{"formula": "NiZnGe (nickel zinc germanide)", "sg": "Pnma", "xc": "r2SCAN meta-GGA", "compression modulus [GPa]": 120}
{"formula": "Sc-V-Re compound ScVRe", "sg": "Cmcm", "xc": "r2SCAN meta-GGA", "compression modulus [GPa]": 153}
{"formula": "MgFe2P2 (magnesium iron phosphide)", "sg": "I4/mmm", "xc": "r2SCAN meta-GGA", "compression modulus [GPa]": 108}
{"formula": "Li2CO3 (dilithium carbonate)", "sg": "Cm", "xc": "r²SCAN+rVV10", "compression modulus [GPa]": 57, "measured": "Li2CO3 (C2/c): bulk modulus 31.5 GPa (powder, high-pressure neutron diffraction)"}
{"formula": "cubic antiperovskite OSiSr3", "case": "no spin", "xc": "r2SCAN meta-GGA", "compression modulus [GPa]": 53}
{"formula": "AcBiO3 (actinium bismuth oxide)", "sg": "P4/nmm", "xc": "r²SCAN+rVV10", "compression modulus [GPa]": 67}
{"formula": "MgNbVB6 (magnesium niobium vanadium boride)", "sg": "P-6m2", "xc": "r2SCAN meta-GGA", "compression modulus [GPa]": 244}
{"formula": "ZrCo2B (zirconium cobalt boride)", "sg": "R-3m", "xc": "DFT (PBE)", "compression modulus [GPa]": 179}